formula, symmetry, case, functional, remark, result, experimental value
Cs₂RbRhO₆, Fm-3m, "under biaxial strain of +2% in the (001) plane, other dimensions fixed", r2SCAN-L, "doubtful: the average over energy may be far from the value at the Fermi level itself, and can even change the other way", density of states within about 0.2 eV of the Fermi level 1.547 states/eV per atom, -
MgPd₃Cu₂, P-3m1, +3% (10-10) biaxial strain, rSCAN, -, volume 14.4 Å³/atom, -
RbAlAsH, P6₃mc, at the lattice parameters of RbAlPH, revTPSS, -, hole mass (harmonic mean over directions) 0.353 m_e, -
α-NiMoO₄, -, +2.4% (001) biaxial strain, DFT (r2SCAN), -, volume 12.5 Å³/atom, -
CS₂, Cmce, -, r2SCAN+rVV10, -, volume 25.2 Å³/atom, -
Ag₄TeO₄S, P2₁3, at p = 5 GPa, DFT (PBEsol), -, volume 14.9 Å³/atom, -
cinnabar-type HgSe, -, at p = 0.5 GPa, rev-vdW-DF2, without LO-TO splitting, highest zone-center phonon frequency 203 cm-1, "HgSe (F-43m) at ambient pressure: highest zone-centre phonon = 133 cm⁻¹ (90 K, Raman scattering)"
Be₄Mg₂SeTe₅, Cm, -, DFT (r2SCAN), -, formation energy -0.68 eV/atom, -
UHg₂, P6/mmm, -, MACE-MPA-0 (machine-learned potential), -, lowest optical phonon at the zone centre (negative if imaginary) 47.77 cm⁻¹, -
FeRu3Al12, Amm2, -1.5% biaxial strain in the (001) plane, DFT (PBEsol), -, volume 16.3 Å³/atom, -
Ga4TeSe3, Cm, +1.6% uniaxial strain along [010], r2SCAN+D3(BJ), -, mean electron effective mass 0.17 m_e, -
LiNbO3-type MgTiO₃, -, +1% (0001) biaxial strain, DFT (PBEsol), -, calculated smallest direct gap 3.627 eV, "unstrained MgTiO3 (geikielite, R-3): band gap = 3.7 eV"